Calculated properties

With r²SCAN, we obtain for Cu4P3O12 (space group No. 2) a hole mass (at 4° from b) of 10 m_e and a hole mass (at 5° from a) of 28 m_e.
With r²SCAN, we obtain for ilmenite NbNaO3 a formation energy of -2.74 eV/atom. Experimentally, NbNaO3 (orthorhombic perovskite, Pbcm) has a formation enthalpy of -1299 kJ/mol (powder, 298 K, oxide melt solution calorimetry with thermochemical cycle).
Calculations on Ga2In2Pd7 (space group No. 2) with r²SCAN yield a quadrupole coupling size (Ga) of 10.9 MHz and a highest NQR line (Ga) of 6.15 MHz.
Calculations on Hg2Rb2Te2S (space group No. 12) with r²SCAN+rVV10 yield an electron density of states mass of 0.64 m_e, an effective density of conduction states at 300 K of 1.3e+19 per cm³, a distance to the next conduction band of 1.56 eV, a hole mass of 0.71 m_e, a hole density of states mass of 1.5 m_e and an effective density of valence states at 300 K of 4.4e+19 per cm³.
With r²SCAN+U, we obtain for CoBiBaO4 (space group No. 2) a gap slope with pressure of -48.9 meV/GPa, a theoretical gap slope with log volume of 1.11 eV, a theoretical least direct gap slope with log volume of 1.01 eV, a log moment slope with log volume of 0.02 and a hydrostatic bulk modulus of 22.8 GPa.
Calculations on TeO3 (space group No. 33) with r²SCAN yield an electron density of states mass of 0.40 m_e, an effective density of conduction states at 300 K of 6.4e+18 per cm³, a distance to the next conduction band of 1.22 eV, a hole mass of 5.1 m_e, a hole density of states mass of 11 m_e and an effective density of valence states at 300 K of 9.6e+20 per cm³.
With r²SCAN, we obtain for TaHfBa2O6 (space group No. 225) a states at Fermi level with spin-orbit coupling of 0.21 per eV per atom.
Calculations on In3Nb2Ta4C3 (space group No. 15) with r²SCAN yield a nearest neighbours (Ta–C) of 2.17 Å, a nearest neighbours (Nb–C) of 2.20 Å and a nearest neighbours (Nb–In) of 3.01 Å.